Formula	Space group	Case	Functional	Remark	Result	measured
InAl₃As₃Sb	P3m1, no. 156	-	PBEsol	-	effective mass of electrons 0.07 m_e	-
CdMg₃S₂Te₂	Pm, no. 6	under biaxial strain of -0.75% in the (001) plane	PBEsol	doubtful	average high-frequency dielectric constant 5.608; directionally averaged long-wavelength refractive index 2.368	-
Mg₃Y₆Al₂In	Immm, no. 71	under +4.5% shear between [010] and [001]	r2SCAN	-	lowest Γ-point phonon frequency excluding acoustic modes (imaginary reported as negative) 49.89 cm-1	-
SnGeSi4	I-4m2	-	GFN1-xTB (tight binding)	-	G_VRH 32.62 GPa; Young's modulus (Voigt–Reuss–Hill average) 85.98 GPa; elastic stiffness constant C11 129.8 GPa; elastic stiffness constant C12 43.84 GPa; elastic stiffness constant C13 63.13 GPa; elastic stiffness constant C33 108.0 GPa	-
AlInSSe₂	Cc, no. 9	-	PBEsol	-	effective mass of electrons 0.20 m_e	-
K₂CdSnS₄	I-4, no. 82	under 1 GPa	mBEEF	-	average volume per atom 28.5 A^3/atom	-
Pt4AgTiCu4	Pmmm	at 5 GPa	PET-OMat-S (machine-learned potential)	-	lowest Γ-point phonon frequency excluding acoustic modes (imaginary reported as negative) 40.84 cm-1	-
CoNi₃Ga₄Ge₄	I-42m, no. 121	[110] axis strained uniaxially by -1.2%	r2SCAN	-	cell parameter a 5.601 Å; lattice parameter c 10.91 Å; mass density 7.805 g/cm3; mean distance to the closest neighbouring atom 2.452 Å; shortest Ni nearest-neighbour distance 2.444 Å; longest Ni bond length in the first coordination shell 2.801 Å	-
wolframite-type scandium orthotantalate	-	[100] axis strained uniaxially by -2%	revPBE0+SOC	-	calculated direct gap Eg,dir 6.549 eV	-
Mg₂RhIn₃	R-3m, no. 166	-	PBEsol	-	average volume per atom 20.8 A^3/atom	-
Ti6ZrMoC4	R3m	-	SevenNet-l3i5 (machine-learned potential)	-	ΔEf -0.64 eV per atom	-
Ru₃Pt₂Ni	P4/mmm, no. 123	under biaxial strain of +1.5% in the (100) plane	LDA	-	lowest Γ-point phonon frequency excluding acoustic modes (imaginary reported as negative) 82.69 cm-1	-
HfZrCS	P6₃mc, no. 186	-	PET-MAD-S 1.6 (machine-learned potential)	without LO-TO splitting	highest Γ-point phonon frequency 575 cm-1	-
trilithium tantalate	C2/m, no. 12	under biaxial strain of -3% in the (001) plane	PBEsol	-	longest Ta bond length in the first coordination shell 2.005 Å; strain component in the direction normal to (001) 1.550 %	-
PtSnTe3S	P3m1	-	rVV10	-	lowest Γ-point phonon frequency excluding acoustic modes (imaginary reported as negative) 32.24 cm-1	-
BeCu₂GeTeSe₃	P1, no. 1	-	PBEsol	-	polycrystalline shear wave velocity 2.416 km/s; Debye temperature from elastic constants 290.6 K	-
silicon dioxide	Ibam, no. 72	under biaxial strain of -3.6% in the (010) plane	r2SCAN	-	average volume per atom 12.2 A^3/atom	unstrained SiO2 (P3121): volume = 12.58 Å³/atom (diffraction)
SrBi₂S₄	R-3m, no. 166	-	HSE06	-	calculated direct gap Eg,dir 1.759 eV	-
SrAuSi₃	I4mm, no. 107	-	r2SCAN	-	room-temperature resistivity 23.1 μΩ cm	-
TiPH	F-43m	-	r2SCAN	-	density of electronic states g(E) within roughly 0.2 eV on either side of the Fermi level 0.644 states/eV per atom; average Fermi velocity 2.486 10⁵ m/s	-
MgSnSe₃	R-3, no. 148	-	MS-PBEl	-	hole eff. mass (directional harmonic avg.) 0.649 m_e	-
CaSnTe₂	R-3m, no. 166	-	HSE06	-	calculated direct gap Eg,dir 1.541 eV	-
Mo6PtGa	Pm-3	-	HISS+SOC	doubtful	density of electronic states g(E) within roughly 0.2 eV on either side of the Fermi level 0.453 states/eV per atom	-
ordered PbGe₀.₂₅Sn₀.₇₅	Amm2, no. 38	under biaxial strain of -2.4% in the (010) plane, other dimensions fixed	HSE06	-	density of electronic states g(E) within roughly 0.2 eV on either side of the Fermi level 0.098 states/eV per atom; E_strain 12.29 meV/atom; avg. in-plane stress (+ = tension) -2.369 GPa	-
SrCdCu₂As₂	P-3m1, no. 164	-	TM	-	calculated VBM–CBM gap 0.00 eV	-
Ta4Se3S5	P3m1	on the lattice of Pd4Se3S5	r²SCAN+D3(BJ)	-	mean distance to the closest neighbouring atom 2.442 Å; average of the 6 shortest interatomic distances from the Ta site 2.509 Å	-
Ti₂AgAl₃	P3m1, no. 156	-	EAM (force field)	-	lowest Γ-point phonon frequency excluding acoustic modes (imaginary reported as negative) 36.16 cm-1	-
Mg₂ZnCdSe₄	I-4, no. 82	-	MACE-MPA-0 (machine-learned potential)	-	elastic stiffness constant C44 26.43 GPa; νH 0.327; longitudinal wave velocity of the polycrystalline aggregate 4.114 km/s; polycrystalline shear wave velocity 2.086 km/s; Debye temperature from elastic constants 232.1 K	-
Al7PAs6	R3m	-	r2SCAN	-	lowest Γ-point phonon frequency excluding acoustic modes (imaginary reported as negative) 43.85 cm-1; direction-averaged lattice contribution to the thermal conductivity at 300 K 62.40 W/m-K; κ_lat ⊥ c at 300 K 69.32 W/m-K; κph ∥ c at 300 K 48.58 W/m-K; lattice thermal conductivity (κxx + κyy + κzz)/3 at 300 K with one isotope per element 62.40 W/m-K	-
SnPbCdO₂Cl₂	Cm, no. 8	-	HSE06	doubtful: it includes the strain energy of another functional's geometry	formation energy referenced to the C2/m phases of Sn₂CdO₂Cl₂ and Pb₂CdO₂Cl₂ -2.298 meV/atom	-
BaAl2O4	P6322	+0.75% uniaxial strain along [1-100]	PBEsol	without LO-TO splitting	highest Γ-point phonon frequency 959 cm-1	-
SrLa₂AlN	P4/mmm, no. 123	-	PBEsol	-	lowest Γ-point phonon frequency excluding acoustic modes (imaginary reported as negative) 31.36 cm-1	-